The (101̄0) facet of NiAs-type CrTe (7.0 Å thick) was studied in DFT (r2SCAN) (remark: doubtful: it includes the strain energy of another functional's geometry), where its surface formation energy equals 0.34 J/m2.
Within DFT-PBE, the (101̄0) facet of hexagonal ScAgGe (P6̄2m) (3.9 Å thick) is found to have a WF of 3.84 eV.
Within DFT-PBEsol, the (112̄0) facet of hexagonal SrIn₂P₂ (P6₃/mmc) (8.2 Å thick) is found to have a surface formation energy of 0.81 J/m2.
Within DFT-PBEsol, the (0 0 1) facet of tetragonal WSi₂ (I4/mmm) (7.8 Å thick) is found to have a surface formation energy of 2.76 J/m2.
Within DFT-PBEsol, a neutral nitrogen-site vacancy in α-Li₃N (32-atom supercell, Li-rich conditions) is found to have a ΔEf of 1.03 eV.
Within DFT-PBEsol, a sulfur-on-nitrogen substitution in tetragonal Mg₂SnSiN₄ (I4̄) (with 6.25% sulfur) is found to have a lattice parameter a of 4.779 Å, a unit-cell parameter c of 8.924 Å, a d_avg (doped site to nearest atom) of 2.193 Å and a relative change in mean atomic volume of 4.376 %.
A 2D sheet of graphite (C) (P6₃/mmc) (number of layers: 5) was studied in rev-vdW-DF2, where its mean distance to the closest neighbouring atom equals 1.423 Å, its thickness d from the bottommost to the topmost atom equals 13.31 Å and its average spacing between neighboring layers equals 3.328 Å.
Within DFT-PBEsol, tetragonal Ba₄Zr₂HfPbO₁₂ (I4/mmm) is found to have an alloy formation enthalpy from the P4/mmm parent compounds Ba₂ZrPbO₆ and Ba₂ZrHfO₆ of -6.541 meV per atom.
The (1 0 0) facet of tetragonal perovskite SrHfO₃ (5.7 Å thick) was studied in DFT-PBEsol, where its electron affinity equals 1.77 eV.
Within DFT-PBE, the (1 1 0) facet of orthorhombic tridymite (SiO₂) (C222₁) (13.2 Å thick) is found to have a theoretical smallest direct gap of 1.558 eV. In the lab, bulk SiO2 (P42/mnm) shows an optical gap of 8.75 eV (single crystal, 290 K, optical absorption threshold).
Within PBE+D3(BJ), an indium-on-tin substitution (site 2 of 2) in trigonal ZrTiSn₂S₈ (P3m1) (substitution level 1/6) (remark: doubtful: the moment doesn't fit the electron count, so bands are partly filled on this k-mesh) is found to have a cell spin magnetic moment of 0.711 Bohr magnetons and a largest atomic spin magnetic moment of 0.069 Bohr magnetons.
A silicon-on-phosphorus substitution (site 1 of 2) in monoclinic Al₃InGa₂P₃As₃ (Cm) (substitution level 1/9) was studied in DFT-PBEsol, where its lattice parameter a equals 6.923 Å, its unit-cell edge length b equals 11.95 Å, its unit-cell parameter c equals 6.899 Å, its ⟨d⟩ from the doped site to its 4 NNs equals 2.433 Å and its relative change in mean atomic volume equals 0.554 %.